Computed values

1. Na₂ZrF₆ (sodium zirconium fluoride) [No. 162], neutral interstitial O atom, periodic cell with 27 atoms: r²SCAN calculated widest DOS gap near the Fermi level EF 4.370 eV, calculated energy separation between the highest filled and lowest empty states 4.370 eV
2. LaAgCdP₂ (lanthanum silver cadmium phosphide) [No. 156], Mg atom occupying an Ag lattice site, substitution level 1/9: r²SCAN calculated widest DOS gap near the Fermi level EF 0.913 eV, calculated energy separation between the highest filled and lowest empty states 0.000 eV
3. scheelite-type BaMoO₄, Pt atom occupying a Mo lattice site, substitution level 1/4: DD-RSH-CAM calculated widest DOS gap near the Fermi level EF 4.842 eV, calculated energy separation between the highest filled and lowest empty states 4.842 eV [measured: undoped BaMoO4 (scheelite, I41/a): optical gap 4.47 eV (powder, ball-milled 30 min at 850 rpm, crystallite size 27 nm, UV-Vis absorption)]
4. Sc3In3Ga2N8 [C2/m], neutral In-on-Sc antisite (site 2 of 2), 48-atom cell: GW (G₀W₀@PBEsol) calculated widest DOS gap near the Fermi level EF 1.933 eV, calculated energy separation between the highest filled and lowest empty states 1.933 eV
5. MgZn6O7 [Imm2], neutral O vacancy (site 1 of 4), 28-atom cell: DD-r2SCANH calculated widest DOS gap near the Fermi level EF 2.854 eV, calculated energy separation between the highest filled and lowest empty states 2.854 eV
6. hexagonal La2O3 [P-3m1], Pb substituting for La, 1 in 18: BLYP calculated widest DOS gap near the Fermi level EF 3.221 eV, calculated energy separation between the highest filled and lowest empty states 0.242 eV [measured: undoped La2O3 (P-3m1): band gap 5.5 eV]
7. ZrTiSi₂Se₂ [No. 99], neutral Zr vacancy defect, periodic cell with 48 atoms: CAM-B3LYP (remark: doubtful) calculated widest DOS gap near the Fermi level EF 1.321 eV, calculated energy separation between the highest filled and lowest empty states 1.321 eV
8. Ruddlesden–Popper Sr₃Ti₂O₇: mBEEF calculated widest DOS gap near the Fermi level EF 2.446 eV, calculated energy separation between the highest filled and lowest empty states 2.446 eV [measured: band gap 3.14 eV (powder, UV-visible diffuse reflectance)]
9. KNaTa₂O₆ (potassium sodium tantalum oxide) [No. 225], Li atom occupying a Na lattice site, substitution level 1/4: optB88-vdW calculated widest DOS gap near the Fermi level EF 2.248 eV, calculated energy separation between the highest filled and lowest empty states 2.248 eV
10. keatite (SiO₂), Se atom occupying an O lattice site (site 1 of 3), substitution level 1/24: HSE calculated widest DOS gap near the Fermi level EF 5.487 eV, calculated energy separation between the highest filled and lowest empty states 5.487 eV [measured: undoped SiO2 (amorphous, fused silica): band gap 9.0 eV (298 K)]
11. Ca2Al2O5 [Ima2], Se substituting for Al (4-fold site), 1 in 8: HSE calculated widest DOS gap near the Fermi level EF 1.974 eV, calculated energy separation between the highest filled and lowest empty states 1.974 eV, net spin magnetic moment per cell 1 μ_B, highest spin magnetic moment among all atomic sites 0.231 μ_B
12. cotunnite HfO₂ [No. 62], Au atom occupying a Hf lattice site, substitution level 1/8: DD-RSH-CAM (remark: doubtful) calculated widest DOS gap near the Fermi level EF 2.682 eV [measured: undoped HfO2 (monoclinic, P21/c): band gap 5.7 eV]
13. KTlTeSe₄ [No. 8], neutral K vacancy defect, periodic cell with 28 atoms: GGA-PBEsol calculated widest DOS gap near the Fermi level EF 0.456 eV, calculated energy separation between the highest filled and lowest empty states 0.000 eV
14. scheelite-type BaWO₄, Se atom occupying an O lattice site, 3.12% Se-doped: HSE calculated widest DOS gap near the Fermi level EF 4.326 eV, calculated energy separation between the highest filled and lowest empty states 4.326 eV
15. TaS4 [C2/c], I substituting for S (site 4 of 4), 1 in 32: HSE06+D3(BJ) calculated widest DOS gap near the Fermi level EF 1.057 eV, calculated energy separation between the highest filled and lowest empty states 0.000 eV
16. Ga₆Te₃Se₂S [No. 8]: HSE06+D3(BJ) calculated widest DOS gap near the Fermi level EF 1.390 eV, calculated energy separation between the highest filled and lowest empty states 1.390 eV
17. AgAlSiS₄ [No. 82]: revM06 calculated widest DOS gap near the Fermi level EF 5.683 eV, calculated energy separation between the highest filled and lowest empty states 5.683 eV
18. Sn₂Sb₂Te₅ [No. 164], neutral interstitial H atom, periodic cell with 36 atoms: HSE calculated widest DOS gap near the Fermi level EF 0.201 eV, calculated energy separation between the highest filled and lowest empty states 0.000 eV
19. KFeSe₂ (potassium iron selenide) [No. 15], Mn atom occupying a Fe lattice site, substitution level 1/8: HSE calculated widest DOS gap near the Fermi level EF 1.193 eV, calculated energy separation between the highest filled and lowest empty states 0.566 eV, net spin magnetic moment per cell 1 μ_B, highest spin magnetic moment among all atomic sites 3.847 μ_B
20. hexagonal LiO [No. 194]: DD-r2SCANH calculated widest DOS gap near the Fermi level EF 7.041 eV, calculated energy separation between the highest filled and lowest empty states 7.041 eV [measured: optical gap 3.0 eV (powder, 295 K, UV/Vis diffuse reflectance)]
21. NaLiCO3 [P-62m]: HSE calculated widest DOS gap near the Fermi level EF 6.212 eV, calculated energy separation between the highest filled and lowest empty states 6.212 eV
22. Zn₂SnSe₄ (zinc tin selenide) [No. 111]: LDA calculated widest DOS gap near the Fermi level EF 0.336 eV, calculated energy separation between the highest filled and lowest empty states 0.336 eV
23. In₄GaAl₂N₇ (indium gallium aluminum nitride) [No. 8], neutral Ga-on-In antisite (site 3 of 4), periodic cell with 28 atoms: GGA-PBEsol calculated widest DOS gap near the Fermi level EF 0.642 eV, calculated energy separation between the highest filled and lowest empty states 0.642 eV
24. CsRbIn2O2 [Cm]: HSE calculated widest DOS gap near the Fermi level EF 1.314 eV, calculated energy separation between the highest filled and lowest empty states 1.314 eV
25. ordered ZnS₀.₁₂₅Te₀.₈₇₅ [No. 160], neutral Te vacancy defect (site 4 of 7), periodic cell with 48 atoms: HSE (remark: doubtful: the cells may differ in a second way, such as a distortion that only some of them made, so their differences needn't come from the stated change) calculated widest DOS gap near the Fermi level EF 1.435 eV, calculated energy separation between the highest filled and lowest empty states 1.435 eV
26. InGa3P2As2 [Amm2]: HISS calculated widest DOS gap near the Fermi level EF 1.698 eV, calculated energy separation between the highest filled and lowest empty states 1.698 eV
27. B₆P₅As [No. 8], neutral P vacancy defect (site 1 of 5), periodic cell with 24 atoms: DSH (remark: doubtful: the cell, or its vacuum, may be too small for this result) calculated widest DOS gap near the Fermi level EF 1.556 eV, calculated energy separation between the highest filled and lowest empty states 1.556 eV
28. Hf₂Sn₂PtSe₁₀ (hafnium tin platinum selenide), As atom occupying a Se lattice site (site 3 of 10) in a sheet, 5% As-doped: HSE12 calculated widest DOS gap near the Fermi level EF 1.082 eV, calculated energy separation between the highest filled and lowest empty states 0.000 eV, highest spin magnetic moment among all atomic sites 0.165 μ_B
29. KLiSO₄ [No. 173], neutral O vacancy defect (2-fold site), periodic cell with 42 atoms: PBE0 calculated widest DOS gap near the Fermi level EF 6.720 eV, calculated energy separation between the highest filled and lowest empty states 6.720 eV
30. Rb6HgS4 [P63mc], P substituting for S (8-fold site), 1 in 16: HSE (remark: doubtful) calculated widest DOS gap near the Fermi level EF 1.238 eV
31. ordered Hg₀.₂₅Zn₀.₇₅S [No. 160]: r2SCAN+D3(BJ)-ATM calculated widest DOS gap near the Fermi level EF 0.744 eV, calculated energy separation between the highest filled and lowest empty states 0.744 eV
32. rh-In₂O₃: HSE calculated widest DOS gap near the Fermi level EF 2.783 eV, calculated energy separation between the highest filled and lowest empty states 2.783 eV [measured: band gap 3.0 eV (corundum type, approximate)]